| Compound | Space group | System | Method | Result | expt. |
|---|---|---|---|---|---|
| double perovskite MgLa2TiO6 | - | uniaxial strain ∥ [100]: +1.6% | GGA-PBEsol | a 5.612 Å; b lattice parameter 5.543 Å; c-axis lattice parameter 9.585 Å; ρ 6.117 g cm⁻³; average nearest-neighbor distance ⟨dNN⟩ 2.056 Å; shortest center-to-vertex distance in the La coordination polyhedron 2.392 Å | MgLa2TiO6 (P21/c): a = 5.564 Å (powder XRD, on the paper's own axes) |
| ordered Ti0.5Zr0.5Te2 | #10 | uniaxial strain ∥ [010]: +2.4% | rev-vdW-DF2 | a 6.534 Å; b lattice parameter 3.930 Å; c-axis lattice parameter 6.655 Å; ρ 6.311 g cm⁻³; average nearest-neighbor distance ⟨dNN⟩ 2.814 Å; shortest center-to-vertex distance in the Ti coordination polyhedron 2.803 Å | Ti0.5Zr0.5Te2 (P2/m): c = 6.55 Å (X-ray diffraction, on the paper's own axes) |
| O6 Pb2 Ti1 Zr1 | #99 | - | GGA-PBE | a 4.002 Å; c-axis lattice parameter 8.911 Å; ρ 7.557 g cm⁻³; average nearest-neighbor distance ⟨dNN⟩ 2.068 Å; shortest center-to-vertex distance in the Ti coordination polyhedron 1.760 Å; distance from Ti to its farthest first-shell neighbor 1.760 Å | - |
| I5 Pb2 Rb1 | #140 | biaxial ε∥ = +0.75%, (110) plane | GGA-PBEsol | a 8.878 Å; c-axis lattice parameter 15.56 Å; ρ 6.142 g cm⁻³; average nearest-neighbor distance ⟨dNN⟩ 3.243 Å; shortest center-to-vertex distance in the Pb coordination polyhedron 3.131 Å; distance from Pb to its farthest first-shell neighbor 3.504 Å | - |
| HfZr3O8 | Amm2 | - | GGA-PBE | a 3.615 Å; b lattice parameter 7.227 Å; c-axis lattice parameter 10.54 Å; ρ 7.000 g cm⁻³; average nearest-neighbor distance ⟨dNN⟩ 2.074 Å | - |
| SnPb4Si | P3m1 | at 4.5 GPa | GGA-PBE | a 4.517 Å; c-axis lattice parameter 23.17 Å; ρ 7.915 g cm⁻³; average nearest-neighbor distance ⟨dNN⟩ 2.762 Å; shortest center-to-vertex distance in the Sn coordination polyhedron 2.692 Å; distance from Sn to its farthest first-shell neighbor 2.897 Å | - |
| Nb1 Si4 W1 | #12 | uniaxial strain ∥ [010]: -1.5% | GGA-PBE | a 8.692 Å; b lattice parameter 3.206 Å; c-axis lattice parameter 6.561 Å; ρ 7.627 g cm⁻³; average nearest-neighbor distance ⟨dNN⟩ 2.643 Å; shortest center-to-vertex distance in the W coordination polyhedron 2.640 Å | - |
| In1 Ni2 O6 Sb1 | #146 | biaxial ε∥ = +1%, (0001) plane | GGA-PBEsol | a 5.256 Å; c-axis lattice parameter 13.82 Å; ρ 6.780 g cm⁻³; average nearest-neighbor distance ⟨dNN⟩ 2.028 Å; shortest center-to-vertex distance in the In coordination polyhedron 2.120 Å; distance from In to its farthest first-shell neighbor 2.276 Å | unstrained In1 Ni2 O6 Sb1 (ordered corundum derivative (Ni3TeO6 type), R3): a = 5.216, c = 14.014 Å (powder, hexagonal setting, quoted from earlier experiment) |